{"formula": "cubic SrHfO3", "sg": "Pm-3m", "xc": "GGA-PBE", "volume [Å³ per atom]": 14.2}
{"formula": "Ba3 Mg2 Sb10 Zr3", "sg": "Amm2", "xc": "GGA-PBE", "volume [Å³ per atom]": 28.5}
{"formula": "Br3 Cd2 Cl3 Cs2", "sg": "R-3m", "xc": "SevenNet-0 (machine-learned potential)", "volume [Å³ per atom]": 32.9}
{"formula": "Cs2Se", "sg": "P63/mmc", "case": "at 0.5 GPa", "xc": "DFT-LDA", "volume [Å³ per atom]": 36.9}
{"formula": "WZ aluminium arsenide", "xc": "GGA-PBE", "volume [Å³ per atom]": 23.5, "experimental value": "AlAs (F-43m): volume 22.67 Å³/atom (diffraction)"}
{"formula": "As2 Ga1 In1", "sg": "P3m1", "xc": "PBEsol+SOC", "volume [Å³ per atom]": 25.4}
{"formula": "Sr2TiIrO6", "sg": "P4/mcc", "xc": "MACE-MPA-0 (machine-learned potential)", "volume [Å³ per atom]": 12.5}
{"formula": "Cu1 Na1 O1", "sg": "I4/mmm", "case": "biaxial ε_∥ = -1%, (001) plane", "xc": "DFT-LDA", "volume [Å³ per atom]": 13.9, "experimental value": "unstrained Cu1 Na1 O1 (I4/mmm): volume 15.27 Å³/atom (diffraction)"}
{"formula": "Pt1 Ru1", "sg": "P-6m2", "case": "external pressure of 8 GPa", "xc": "GGA-PBEsol", "volume [Å³ per atom]": 13.8}
{"formula": "Pb1 Se4 W1", "sg": "I4₁/a", "xc": "r2SCAN+rVV10", "volume [Å³ per atom]": 28.6}
{"formula": "tantalum monoarsenide", "sg": "I4₁md", "xc": "MACE-MPA-0 (machine-learned potential)", "volume [Å³ per atom]": 17.5}
{"formula": "NaNO2", "sg": "Imm2", "xc": "MACE-MPA-0+D3(BJ) (machine-learned potential)", "volume [Å³ per atom]": 13.3, "experimental value": "volume 13.00 Å³/atom (30 K, diffraction)"}
{"formula": "Co1 O4 Sm2", "sg": "Cmce", "xc": "PBE+U", "volume [Å³ per atom]": 13.2}
{"formula": "In1 Sb1 Se3", "sg": "R3m", "xc": "PBEsol+D3", "volume [Å³ per atom]": 25.1}
{"formula": "Bi1 Ga1 In2 O6", "sg": "R3", "xc": "MACE-MPA-0 (machine-learned potential)", "volume [Å³ per atom]": 13.3}
{"formula": "Al2NP", "sg": "P-3m1", "xc": "GGA-PBEsol", "volume [Å³ per atom]": 11.6}
{"formula": "zinc-blende indium monoantimonide", "xc": "DFT-LDA", "volume [Å³ per atom]": 33.8, "experimental value": "volume 34.12 Å³/atom (diffraction)"}
{"formula": "Ba1 O6 Sn1 Zr2", "sg": "P4/mmm", "case": "external pressure of 2 GPa", "xc": "GGA-PBEsol", "volume [Å³ per atom]": 14.2}
{"formula": "In2Ga3As5", "sg": "Imm2", "case": "-0.8% biaxial strain in the (001) plane", "xc": "PET-OMAD-S (machine-learned potential)", "volume [Å³ per atom]": 24.6}
{"formula": "yttrium orthoscandate", "sg": "Pm-3m", "xc": "MACE-MPA-0 (machine-learned potential)", "volume [Å³ per atom]": 13.0}
{"formula": "Fe2Pt3Co3", "sg": "P4mm", "case": "+0.8% biaxial strain in the (001) plane", "xc": "MACE-MPA-0 (machine-learned potential)", "volume [Å³ per atom]": 13.3}
{"formula": "lanthanum iron oxide", "sg": "Pnma", "case": "biaxial ε_∥ = +2.25%, (010) plane", "xc": "PET-OMat-S (machine-learned potential)", "volume [Å³ per atom]": 12.9, "experimental value": "unstrained LaFeO3 (Pnma): volume 12.14 Å³/atom (275 K, diffraction)"}
{"formula": "Al2 As1 In1 Sb2", "sg": "Cm", "xc": "GGA-PBE", "volume [Å³ per atom]": 29.8}
{"formula": "Cd2 Mg1 Te3", "sg": "P3m1", "case": "uniaxially strained by -2.4% along [11-20]", "xc": "MACE-MPA-0 (machine-learned potential)", "volume [Å³ per atom]": 35.7}
{"formula": "tetragonal barium metatitanate", "sg": "P4mm", "case": "uniaxially strained by -0.5% along [100]", "xc": "GGA-PBE", "volume [Å³ per atom]": 13.4, "experimental value": "unstrained BaTiO3 (P4mm): volume 12.81 Å³/atom (298 K, diffraction)"}
{"formula": "TiSi3O8", "sg": "P2/m", "xc": "revPBE", "volume [Å³ per atom]": 8.8}
{"formula": "Cl3 K1 Na2", "sg": "Immm", "case": "uniaxially strained by +1% along [100]", "xc": "AM05", "volume [Å³ per atom]": 26.3}
{"formula": "hexagonal zinc telluride", "sg": "P6₃mc", "xc": "MACE-MPA-0+D3(BJ) (machine-learned potential)", "volume [Å³ per atom]": 28.7, "experimental value": "volume 27.59 Å³/atom (diffraction)"}
{"formula": "NiAs-type platinum monobismuthide", "sg": "P6₃/mmc", "xc": "GGA-PBE", "volume [Å³ per atom]": 23.6, "experimental value": "volume 22.13 Å³/atom (diffraction)"}
{"formula": "Mg1 S8 Y4 Zn1", "sg": "F-43m", "case": "uniaxially strained by +0.75% along [111]", "xc": "MACE-MPA-0 (machine-learned potential)", "volume [Å³ per atom]": 24.6}
{"formula": "ScInN2", "sg": "R-3m", "case": "-3.6% biaxial strain in the (0001) plane", "xc": "optB88-vdW", "volume [Å³ per atom]": 11.6}
{"formula": "Mg1 Mn6 Sn6", "sg": "P6/mmm", "xc": "GGA-PBE", "volume [Å³ per atom]": 17.7}